DFT results

| compound | space group | case | theory | remark | result | experiment |
|---|---|---|---|---|---|---|
| InVO₄ | Pnc2, No. 30 | - | r²SCAN | - | volume 11.4 Å^3/atom | InVO4 (Cmcm): volume = 13.53 Å³/atom (diffraction) |
| BaInO6I | P312 | - | GAM | - | formation energy -1.24 eV/atom | - |
| Y₂HfC₃ | I4/mmm, No. 139 | - | rMS-RPBEl | - | volume 15.0 Å^3/atom | - |
| ordered Sn₀.₅Ge₂.₅C | R3m, No. 160 | +1.5% (0001) biaxial strain | PET-OMAD-S (machine-learned potential) | - | lowest optical-branch frequency at the BZ center (negative for an imaginary mode) 44.68 cm⁻¹ | - |
| CuNbO₃ | R3̄, No. 148 | - | HSE06 | doubtful: two programs disagree under PBEsol | formation energy -2.03 eV/atom | - |
| HfSeH₂ | R3m, No. 160 | - | LDA | - | bulk modulus B 126 GPa | - |
| CsAlH₂ | Cmcm, No. 63 | - | GGA-PBEsol | - | formation energy -0.21 eV/atom | - |
| Z-phase TaCrN | P4/nmm, No. 129 | -0.75% (001) biaxial strain | r²SCAN | - | a-axis lattice constant 2.972 Å; unit cell dimension c 7.406 Å; density 12.54 g/cc; average distance from each atom to its closest neighbor 2.104 Å; shortest Ta–neighbor distance in the first coordination shell 2.133 Å; distance from tantalum to the furthest atom in its first coordination sphere 2.329 Å | - |
| HfZrZn | P6₃/mmc, No. 194 | fixed HfZrAl cell | WC | - | DOS near EF (about ±0.2 eV) 1.350 states/eV per atom | - |
| SrAl2O4 | P21 | - | r²SCAN | - | volume 13.7 Å^3/atom | volume = 13.71 Å³/atom (diffraction) |
| Pb₄CGe₃ | P4̄m2, No. 115 | -3% (001) biaxial strain | LDA | - | DOS near EF (about ±0.2 eV) 0.230 states/eV per atom | - |
| D022 TaAl₃ | I4/mmm, No. 139 | - | PET-OMAD-S (machine-learned potential) | - | lowest optical-branch frequency at the BZ center (negative for an imaginary mode) 170.2 cm⁻¹ | - |
| L10 MnAl | - | -1% [100] uniaxial strain | r2SCAN+SOC | - | DOS near EF (about ±0.2 eV) 0.501 states/eV per atom; maximum spin magnetic moment on a single atom 2.855 μB; magnitude of the largest atomic orbital magnetic moment 0.012 μB | unstrained MnAl (τ, P4/mmm): ordered moment = 1.94 μB (for Mn) |
| ordered RbLiTe₀.₅Se₀.₅ | Imma, No. 74 | - | GGA-PBEsol | - | volume 28.7 Å^3/atom | - |
| L21 TaFe₂Al | - | +2.4% (110) biaxial strain | MS2 | - | volume 13.1 Å^3/atom | - |
| Ru₂Cu | I4/mmm, No. 139 | fixed Ru₂Pt cell | GGA-PBEsol | - | ρ(300 K) 9.6 uOhm cm | - |